DFT results

At the PET-OMAD-S (machine-learned potential) level, Cu3Au-type Pd3Sn (+1.5% biaxial strain in the (111) plane, other dimensions held) shows a lowest zone-centre optic mode frequency (negative when imaginary) of 97.92 cm-1.
At the HSE06 level, AuAl (P213) (on the lattice of PdAl) shows a lowest zone-centre optic mode frequency (negative when imaginary) of 58.88 cm-1.
According to PBEsol, Mg2LaNbO6 (R3) has a lowest zone-centre optic mode frequency (negative when imaginary) of 112.6 cm-1, an average high-frequency dielectric constant of 4.568, a directionally averaged long-wavelength refractive index of 2.137 and a signed birefringence (nε − nω) of -0.090.
According to vdW-DF-C09, Ta3Pd (Pm-3n) has a lowest zone-centre optic mode frequency (negative when imaginary) of 86.91 cm-1.
At the PBEsol level, AlSb (P42/mnm) (-1% uniaxial strain along [110]) shows a lowest zone-centre optic mode frequency (negative when imaginary) of 11.42 cm-1, an average lattice thermal conductivity at 300 K of 11.45 W/(m·K), a κL perpendicular to c at 300 K of 9.994 W/(m·K), a phonon thermal conductivity along the c-axis at 300 K of 14.35 W/(m·K) and an isotopically pure lattice thermal conductivity κ_pure at 300 K, averaged over x, y and z of 11.57 W/(m·K). In experiments on unstrained AlSb (F-43m), the thermal conductivity is 0.56 W/(cm K), the thermal conductivity is 0.6 W/(cm K) (298 K, lattice part) and the thermal conductivity is 56 W/(m K) (300 K).
At the PET-OMat-S (machine-learned potential) level, RbWF6 (R-3) shows a lowest zone-centre optic mode frequency (negative when imaginary) of 58.94 cm-1.
According to PBEsol, IrIn2 (C2/m) (+1.5% biaxial strain in the (001) plane) has a lowest zone-centre optic mode frequency (negative when imaginary) of 83.44 cm-1.
At the PBEsol level, double perovskite Ba2ScTaO6 shows a lowest zone-centre optic mode frequency (negative when imaginary) of 84.69 cm-1, an average lattice thermal conductivity at 300 K of 5.857 W/(m·K) and an isotopically pure lattice thermal conductivity κ_pure at 300 K, averaged over x, y and z of 5.875 W/(m·K).
According to r2SCAN, Ag3Al (Cmmm) has a lowest zone-centre optic mode frequency (negative when imaginary) of 35.65 cm-1, a total EPC strength λ of 0.312 and an electron mean free path at 300 K of 18.26 nm.
At the PET-OMat-S (machine-learned potential) level, SrCa2F6 (P-31m) (+0.8% biaxial strain in the (0001) plane) shows a lowest zone-centre optic mode frequency (negative when imaginary) of 84.62 cm-1.
At the r2SCAN level, HfNb5 (Cmmm) (at 7.5 GPa) shows a lowest zone-centre optic mode frequency (negative when imaginary) of 87.92 cm-1.
According to r2SCAN, AlBAs2 (P-4m2) has a lowest zone-centre optic mode frequency (negative when imaginary) of 84.54 cm-1, an average lattice thermal conductivity at 300 K of 52.84 W/(m·K), a κL perpendicular to c at 300 K of 61.08 W/(m·K) and an isotopically pure lattice thermal conductivity κ_pure at 300 K, averaged over x, y and z of 54.06 W/(m·K).